Crystal	Symmetry	System	Method	Calculated band-gap energy [eV]	measured
fergusonite lanthanum niobate	C2/c	-1% (010) biaxial strain	r²SCANh	5.14	unstrained LaNbO4 (monoclinic fergusonite, C2/c): band gap 4.35 eV (powder, UV-vis diffuse reflectance)